DFT results

| formula | space group | theory | result | experimental value |
|---|---|---|---|---|
| LiReO4 | #1 | PBE | formation enthalpy -1.9 eV atom⁻¹ | LiReO4 (phase not stated): formation enthalpy = -1.831 eV/atom (298 K) |
| Fe3(H2PO4)(PO4)(OH)5·H2O | #8 | r²SCAN+rVV10 | stabilisation energy of spiral magnetic order with respect to the lowest-energy collinear order 5.0 meV per magnetic atom; angular deviation δθ from collinearity for the nearest twisted spin pair in the magnetic spiral 72 deg | - |
| LuPt2Sb | P63/mmc | PBE | average volume per atom 20 Å³/atom | - |
| Na5LiSi2O7 | #1 | HSE06 | theoretical E_gap 5.1 eV | - |
| CoV2O6 | #139 | r²SCAN+U | average volume per atom 27 Å³/atom | CoV2O6 (C2): volume = 11.12 Å³/atom (diffraction) |
| Ca4MnSe5 | R-3m | r²SCAN+rVV10 | formation enthalpy -2.0 eV atom⁻¹ | - |
| CuSO4 | #85 | constrained RPA (on PBEsol's bands without spin) | partially screened Coulomb interaction U of the frontier d bands (cRPA) 3.5 eV; frontier d-band interaction-to-bandwidth ratio U/W (cRPA) 3.58; energy cost of moving an electron between two ions divided by the hopping broadening of its orbitals 4.23 | - |
| LaNi2O4 | I41/a | PBE | average volume per atom 12 Å³/atom | - |
| LaCo5H4 | #65 | r2SCAN | largest local moment 2.03 μB; magnetisation μ0M 0.93 T; magnitude of the spin polarization at the Fermi level 41 %; magnetic energy difference ΔE = E_other − EFM (lowest-energy other order) 87 meV per magnetic atom | - |
| Be2C3N6H3(NH2) | #1 | PBE | density ρ 0.90 g/cm^3; crystal binding energy relative to isolated atoms 4.97 eV atom⁻¹ | - |
| KTiO2F | P4/mmm | HSE06 | theoretical E_gap 2.4 eV | - |
| LiHf2AsS3 | P21/m | r2SCAN | formation enthalpy -1.5 eV atom⁻¹ | - |